formula	symmetry	system	functional	remark	result	observed
Nb3CoNi2Si3	P3m1, trigonal	-	SG4	doubtful: the average over energy may be far from the value at the Fermi level itself, and can even change the other way	electronic DOS in a window of about ±0.2 eV centered on the Fermi energy 0.571 states/eV per atom	-
Sr2ZrTaO6	Fm-3m, cubic	-1% uniaxial deformation along [110]	r2SCAN+SOC	-	electronic DOS in a window of about ±0.2 eV centered on the Fermi energy 0.196 states/eV per atom	-
Hg2PoTe	P4/mmm	+1% uniaxial strain along [110]	r2SCAN meta-GGA	-	electronic DOS in a window of about ±0.2 eV centered on the Fermi energy 0.603 states/eV per atom; average Fermi velocity 7.470 10⁵ m/s; E(ε) − E(0) 0.674 meV/atom; σ (uniaxial, tension positive) 0.681 GPa	-
TaNb3Co2Si4	Cm	-	GAM	-	electronic DOS in a window of about ±0.2 eV centered on the Fermi energy 0.631 states/eV per atom	-
Ba2Cu2PAs	P-6m2	-1.5% biaxial strain in the (10-10) plane	r2SCAN meta-GGA	-	electronic DOS in a window of about ±0.2 eV centered on the Fermi energy 0.083 states/eV per atom; E(ε) − E(0) 4.675 meV/atom; mean biaxial stress (tension positive) -2.036 GPa	-
Br	I4/mmm, tetragonal	-	DFT-LDA	-	electronic DOS in a window of about ±0.2 eV centered on the Fermi energy 0.402 states/eV per atom; average Fermi velocity 13.33 10⁵ m/s	-
AgInGa5	P4/mmm	+2.4% biaxial strain in the (110) plane	DFT-LDA	-	electronic DOS in a window of about ±0.2 eV centered on the Fermi energy 0.367 states/eV per atom	-
Ti3STe5	P3m1, trigonal	-	v2-sregTM	-	electronic DOS in a window of about ±0.2 eV centered on the Fermi energy 0.465 states/eV per atom	-
In4NAsSb2	P3m1, trigonal	-	OFR2	-	electronic DOS in a window of about ±0.2 eV centered on the Fermi energy 0.205 states/eV per atom	-
PdAgBr6	C2/m, monoclinic	-	r2SCAN+D3(BJ)	-	electronic DOS in a window of about ±0.2 eV centered on the Fermi energy 0.346 states/eV per atom	-
PbHgSSe	P2/m, monoclinic	-	GGA-PBEsol	-	electronic DOS in a window of about ±0.2 eV centered on the Fermi energy 0.246 states/eV per atom	-
HgI	P63mc	at 0.5 GPa	r2SCAN+D3(BJ)	doubtful	electronic DOS in a window of about ±0.2 eV centered on the Fermi energy 0.391 states/eV per atom; average Fermi velocity 3.538 10⁵ m/s	-
TaCo	P21/m, monoclinic	-	GGA-PBEsol	doubtful: it relaxed to a cell whose proportions differ from the given one's by over 8%	electronic DOS in a window of about ±0.2 eV centered on the Fermi energy 0.539 states/eV per atom; average Fermi velocity 2.718 10⁵ m/s; VRH shear modulus G 95.32 GPa; E_VRH 253.6 GPa; Poisson's ratio ν_H in the Hill approximation 0.330; longitudinal wave speed c_L in a polycrystal 5.126 km/s	-
Co2B	I4/mcm, tetragonal	-1% uniaxial deformation along [110]	SOGGA11	-	electronic DOS in a window of about ±0.2 eV centered on the Fermi energy 1.125 states/eV per atom; DOS spin polarization near E_F -51.49 %; largest on-site spin moment 1.031 μ_B; E(ε) − E(0) 0.670 meV/atom; σ (uniaxial, tension positive) -2.687 GPa	unstrained Co2B (tetragonal I4/mcm): ordered moment = 0.76 μB (for Co, magnetization)
Ag2CaGe	Fm-3m, cubic	-	HSEsol	-	electronic DOS in a window of about ±0.2 eV centered on the Fermi energy 0.149 states/eV per atom; VRH shear modulus G 9.12 GPa; E_VRH 26.20 GPa; elastic tensor component C11 70.54 GPa; elastic tensor component C12 67.64 GPa; elastic tensor component C44 23.88 GPa	-
IrNiPd4	Amm2, orthorhombic	-	TM	-	electronic DOS in a window of about ±0.2 eV centered on the Fermi energy 1.422 states/eV per atom; DOS spin polarization near E_F -22.92 %; largest on-site spin moment 1.037 μ_B	-
CoNi4Ag3	Cmmm, orthorhombic	-	r2SCAN+rVV10	-	electronic DOS in a window of about ±0.2 eV centered on the Fermi energy 0.857 states/eV per atom; DOS spin polarization near E_F -69.54 %; largest on-site spin moment 2.186 μ_B	-
Pb2In2S3Po2	P-3m1, trigonal	biaxially strained by +2.4% in the (0001) plane, cell otherwise fixed	optB88-vdW	-	electronic DOS in a window of about ±0.2 eV centered on the Fermi energy 0.064 states/eV per atom	-
KGeO	I4/mmm, tetragonal	-	HSE06 hybrid DFT	-	electronic DOS in a window of about ±0.2 eV centered on the Fermi energy 0.214 states/eV per atom	-
PdCoPt4	Pmmm, orthorhombic	lattice fixed to that of PdCoNi4	r2SCAN meta-GGA	-	electronic DOS in a window of about ±0.2 eV centered on the Fermi energy 0.947 states/eV per atom; DOS spin polarization near E_F -10.71 %; largest on-site spin moment 1.745 μ_B	-
TaSnS2Se2	P-3m1, trigonal	-	r2SCAN+rVV10	-	electronic DOS in a window of about ±0.2 eV centered on the Fermi energy 0.349 states/eV per atom	-
Co3Ga	Cmcm, orthorhombic	magnetic ordering: ferromagnetic	HISS	-	electronic DOS in a window of about ±0.2 eV centered on the Fermi energy 0.202 states/eV per atom; DOS spin polarization near E_F 22.66 %; largest on-site spin moment 1.634 μ_B	-
TaW2S6	Cm, monoclinic	+1.6% uniaxial deformation along [010], cell otherwise fixed	r2SCAN+D3(BJ)	-	electronic DOS in a window of about ±0.2 eV centered on the Fermi energy 0.274 states/eV per atom; E(ε) − E(0) 3.234 meV/atom; σ (uniaxial, tension positive) 3.680 GPa	-
Sn3Te4	R-3m, rhombohedral	lattice fixed to that of Pt3Te4	rVV10	-	electronic DOS in a window of about ±0.2 eV centered on the Fermi energy 0.387 states/eV per atom	-
permingeatite (Cu3SbSe4)	-	-	BEEF-vdW	-	electronic DOS in a window of about ±0.2 eV centered on the Fermi energy 0.294 states/eV per atom	-
Y2Cu2In	P4/mbm, tetragonal	-	SG4	-	electronic DOS in a window of about ±0.2 eV centered on the Fermi energy 0.784 states/eV per atom	-
Fe5RuPd4	Cmmm, orthorhombic	ε_biax = -3% in the (100) plane	v2-sregTM	-	electronic DOS in a window of about ±0.2 eV centered on the Fermi energy 0.854 states/eV per atom; DOS spin polarization near E_F -20.88 %; largest on-site spin moment 2.927 μ_B	-
ThSi2-type YSi2	-	ε_biax = +1% in the (110) plane	GGA-PBEsol	-	electronic DOS in a window of about ±0.2 eV centered on the Fermi energy 0.401 states/eV per atom; E(ε) − E(0) 2.150 meV/atom; mean biaxial stress (tension positive) 1.822 GPa	-
CuN2	R-3m, rhombohedral	lattice fixed to that of CuO2	r2SCAN+rVV10	-	electronic DOS in a window of about ±0.2 eV centered on the Fermi energy 0.461 states/eV per atom; average Fermi velocity 3.866 10⁵ m/s	-
Sc4AsTe4	I4/m, tetragonal	-	vdW-DF-C09	-	electronic DOS in a window of about ±0.2 eV centered on the Fermi energy 0.417 states/eV per atom	-
Rh3ReAs4	Pm, monoclinic	ε_biax = +2% in the (001) plane	AM05	-	electronic DOS in a window of about ±0.2 eV centered on the Fermi energy 0.575 states/eV per atom	-
Ni3Ag2In	C2, monoclinic	at 20 GPa	WC	-	electronic DOS in a window of about ±0.2 eV centered on the Fermi energy 0.684 states/eV per atom	-